First-principles data

| Compound | Symmetry | System | experiment | Theory | Remark | Result |
|---|---|---|---|---|---|---|
| xenotime YPO4 | I41/amd | - | highest zone-centre phonon 1056 cm⁻¹ (295 K, micro-Raman) | GGA-PBEsol | without LO-TO splitting | highest-frequency Γ mode without LO–TO splitting 1031 1/cm |
| 211 MAX phase Nb₂AlC | - | - | - | GGA-PBE | - | V/N 15 Å³/atom |
| zinc-blende CdTe | F4̄3m, cubic | biaxial ε∥ = -0.5%, (001) plane | unstrained CdTe (F-43m): volume 34.01 Å³/atom (diffraction) | GGA-PBE | - | V/N 36 Å³/atom |
| RuB2 | Pmmn | - | - | GGA-PBEsol | - | enthalpy of formation -0.3 eV per atom |
| hexagonal La₂O₃ | P3̄m1, trigonal | - | band gap 6.0 eV (approximate) | SCAN | - | computed band-gap energy 4.2 eV |
| CsBr₂F | P4/mmm, tetragonal | - | - | AM05 | - | V/N 34 Å³/atom |
| pyrite-type PdSb₂ | - | - | - | LDA (VWN) | - | density of states within about 0.4 eV of the Fermi energy 0.341 states/eV per atom |
| B2PSb | R3m | - | - | PBEsol on HSE06 bands+SOC | doubtful | isotropically averaged hole mobility (T = 300 K) 2283 cm² V⁻¹ s⁻¹; in-plane (ab) hole mobility at room temperature 2949 cm² V⁻¹ s⁻¹; out-of-plane (c-axis) hole mobility at room temperature 951.8 cm² V⁻¹ s⁻¹; μp (∥ stress, 300 K) 951.8 cm² V⁻¹ s⁻¹; average hole mobility perpendicular to the stress at room temperature 2949 cm² V⁻¹ s⁻¹ |
| rhombohedral AgBiSe₂ | R3̄m, rhombohedral | - | AgBiSe2 (P-3m1): formation enthalpy -94.1 kJ/mol (298 K, EMF) | GGA-PBEsol | - | enthalpy of formation -0.3 eV per atom |
| B4Sb3P | P-43m | - | - | GGA-PBEsol | - | average κL at room temperature 175.4 W/(m·K); orientation-averaged phonon thermal conductivity at room temperature for isotopically pure material 226.7 W/(m·K) |
| cubic perovskite KTaO₃ | - | P = 20 GPa | KTaO3 (perovskite, Pm-3m) at ambient pressure: electron mass 0.8 m_e (density-of-states, Seebeck coefficient) | DFT-LDA | - | average electron effective mass 0.36 m₀ |
| NaAlSi | P4/nmm, tetragonal | - | volume 21.03 Å³/atom (diffraction) | DFT-LDA | - | V/N 20 Å³/atom |
| ZnTe | F4̄3m, cubic | P = 1 GPa | ZnTe (zinc blende, F-43m) at ambient pressure: hole mass 0.6 m_e (single value) | WC | - | hole effective mass (harmonic mean over directions) 0.184 m₀ |
| CsCl-type RuAl | - | - | - | DFT-LDA | - | density of states within about 0.4 eV of the Fermi energy 0.723 states/eV per atom |
| KLi₂Sb | Fm3̄m, cubic | - | - | GGA-PBEsol | - | hole effective mass (harmonic mean over directions) 0.228 m₀; Hill shear modulus 16.15 GPa; E_Hill 40.27 GPa; elastic stiffness constant C11 58.98 GPa; elastic stiffness constant C12 10.26 GPa |
| HfNbGe₂ | P4/mmm, tetragonal | - | - | PW91 | - | density of states within about 0.2 eV of the Fermi energy 0.604 states/eV per atom; average vF 4.010 10⁵ m/s |
| B6P | R-3m | - | - | GGA-PBEsol | without LO-TO splitting | highest-frequency Γ mode without LO–TO splitting 1059 1/cm |
| wurtzite AlN | - | biaxial ε∥ = +2%, (0001) plane | - | DFT-LDA | - | hole effective mass (harmonic mean over directions) 0.663 m₀; strain energy 11.33 meV per atom; average in-plane stress (σxx + σyy)/2 (tensile > 0) 8.669 GPa |
| half-Heusler TiCoSb | - | biaxially strained by +2.4% in the (001) plane, cell otherwise fixed | - | GGA-PBEsol | - | average nearest-neighbor distance ⟨dNN⟩ 2.559 Å; smallest first-neighbour distance of antimony 2.559 Å; longest Sb–X distance (X = first-shell neighbor) 2.559 Å |
| InGa₂AlAs₄ | P4̄m2, tetragonal | in the unit cell of InGa₂AlP₄ | - | PBE+D3 | - | average electron effective mass 0.08 m₀ |
| B3 AlAs | - | uniaxially strained by +0.5% along [111] | unstrained AlAs (zincblende, F-43m): band gap 2.15 eV (298 K) | GGA-PBE | - | computed band-gap energy 1.6 eV |
| KF | Fm3̄m, cubic | - | volume 19.11 Å³/atom (diffraction) | GGA-PBE | - | V/N 20 Å³/atom |
| SrMg₂As₂ | P3̄m1, trigonal | - | - | PET-OMat-S (machine-learned potential) | - | V/N 26 Å³/atom |
| TaNb3P4 | C2 | - | - | GGA-PBE | - | bulk modulus K 194 GPa |